Calculated properties

Calculations on hexagonal close-packed Y (pressure: 4.5 GPa) with PET-MAD-S 1.6 (machine-learned potential) yield an atomic volume of 30.0 Å³ per atom. In experiments on Y (P63/mmc) at ambient pressure, the volume is 33.79 Å³/atom (diffraction).
Calculations on Ba2HfZrO6 in P4/mmm with SevenNet-l3i5+D3(BJ) (machine-learned potential) yield an atomic volume of 14.9 Å³ per atom.
With DFT-PBE, we obtain for 24R-SZn an atomic volume of 20.1 Å³ per atom. In the lab, SZn (P63mc) shows a volume of 19.81 Å³/atom (diffraction).
With DFT-PBE, we obtain for C₄CrNb₅Ru₁₀ in P4/m an atomic volume of 13.2 Å³ per atom.
Calculations on GeTa in F4̄3m with DFT-PBE yield an atomic volume of 25.0 Å³ per atom.
Calculations on GeNiPt in Amm2 with DFT (r2SCAN) yield an atomic volume of 13.8 Å³ per atom.
Calculations on Li3Cu3PAs in P3m1 (+1% uniaxial strain along [1-100]) with PET-OMat-S (machine-learned potential) yield an atomic volume of 13.8 Å³ per atom.
With GFN1-xTB (tight binding), we obtain for CoNi₃Si₄ in Pm (under biaxial strain of +4.5% in the (010) plane) an atomic volume of 13.6 Å³ per atom.